Calculated properties

With r²SCAN+D3(BJ), we obtain for ZrPtS4 in P2/m a lattice parameter a of 5.773 Å, a unit-cell parameter b of 3.615 Å, a unit-cell edge length c of 5.919 Å, a crystal density of 5.577 g/cm³, an avg. NN distance r_NN of 2.446 Å and a β angle of the conventional unit cell of 92.20 degrees. Experimentally, C28H16N2 (C2/c) has a = 11.053, b = 23.965, c = 7.263 Å (190 K, on the paper's own axes). With rVV10, we obtain for C28H16N2 in C2/c a lattice parameter a of 10.88 Å, a unit-cell parameter b of 23.90 Å, a crystal density of 1.375 g/cm³, an avg. NN distance r_NN of 1.170 Å, a β angle of the conventional unit cell of 97.19 degrees and a minimum first-shell distance around N of 1.348 Å.